First-principles data

* Pb3Zn2Te5 (#119), lattice fixed to that of Hg3Zn2Te5: DFT-PBEsol calculated band gap E_g 0.0 eV
* BaIr (#166), pressurized to 8 GPa: r2SCAN+SOC near-Fermi-level density of states (DOS, window half-width ≈ 0.2 eV) 0.680 states/eV per atom, largest single-site spin moment (m_max) 0.008 μB
* CdSe (cadmium selenide) (#225), pressurized to 0.5 GPa: vdW-DF3-opt1 average volume per atom 23 Å3/atom [observed: CdSe (P63mc) at ambient pressure: volume = 28.05 Å³/atom (diffraction)]
* Zn4SSe2Te (#160): PET-OMat-S (machine-learned potential) second-order elastic constant C44 22.26 GPa, polycrystalline Poisson's ratio ν (Hill average) 0.292, isotropic aggregate V_P 4.199 km/s, shear sound speed (polycrystalline) 2.274 km/s, Debye temperature Θ_D from the average sound velocity 261.3 K
* In3GaAl2Sb6 (#25): SOGGA11-X calculated band gap E_g 2.3 eV
* Na2CdGeS4 (I-4): SCAN+rVV10 calculated minimum vertical band gap 2.788 eV
* VTiCN (P4/nmm): DFT-HSE06 (remark: doubtful: it includes the strain energy of another functional's geometry) E_f -1.2 eV/atom
* Sc3Y2GaN6 (#187): DFT-PBEsol electron band mass 0.49 m_0
* MnAlSi (#107): BEEF-vdW (remark: without LO-TO splitting) highest optical phonon frequency at Γ 490 cm-1
* MgHf2Au3 (#123), pressurized to 7.5 GPa: DFT-HSE06 average volume per atom 18 Å3/atom
* Sc2TiS4 (#65): MACE-MPA-0 (machine-learned potential) E_f -1.8 eV/atom
* Ti3W2Zn (#65): WC near-Fermi-level density of states (DOS, window half-width ≈ 0.2 eV) 0.985 states/eV per atom
* ZrAgZnIn (#99): DFT-PBEsol near-Fermi-level density of states (DOS, window half-width ≈ 0.2 eV) 0.473 states/eV per atom, avg. Fermi velocity v_F 5.236 10⁵ m/s, G_Hill 41.55 GPa, Hill Young's modulus E_H 110.1 GPa, second-order elastic constant C11 142.5 GPa, second-order elastic constant C12 81.71 GPa
* CsPdBr3 (C2/m), +4.5% biaxial strain in the (100) plane, other dimensions held: DFT-PBEsol strain energy per atom 7.373 meV per atom, half-trace of the in-plane stress tensor (compression negative) 0.617 GPa
* FeIr3 (P4/mmm): OFR2 calculated band gap E_g 0.0 eV
* SrAcInO4 (#107): r2SCAN+D4 orientationally averaged effective hole mass (harmonic average) 0.720 m_0
* TiAl (titanium aluminide) (#194): DFT-r2SCAN near-Fermi-level density of states (DOS, window half-width ≈ 0.2 eV) 1.026 states/eV per atom, avg. Fermi velocity v_F 3.369 10⁵ m/s, G_Hill 52.12 GPa, Hill Young's modulus E_H 135.6 GPa, second-order elastic constant C11 148.8 GPa, second-order elastic constant C12 94.95 GPa [observed: TiAl (P4/mmm): shear modulus = 66 GPa, Young's modulus = 173 GPa]
* Ta2Nb3VN6 (#187): PET-OMat-S (machine-learned potential) second-order elastic constant C44 143.7 GPa, polycrystalline Poisson's ratio ν (Hill average) 0.285, isotropic aggregate V_P 7.294 km/s, shear sound speed (polycrystalline) 3.998 km/s, Debye temperature Θ_D from the average sound velocity 605.8 K
* MgCuNi2C (#123): DFT-HSE06 calculated band gap E_g 0.0 eV
* MgAg2SnSe4 (#82): DFT-PBEsol E_f -0.5 eV/atom
* Ba3AlO (Pm-3m), on the lattice of Ca3AlO: LAK calculated band gap E_g 0.0 eV
* Ti2NbPd (#65): DFT (LDA) near-Fermi-level density of states (DOS, window half-width ≈ 0.4 eV) 1.013 states/eV per atom
* InAl2BSb4 (#160): DFT-PBEsol bulk modulus K 55 GPa
* Al4N3As (#25): DFT-PBEsol near-Fermi-level density of states (DOS, window half-width ≈ 0.2 eV) 0.109 states/eV per atom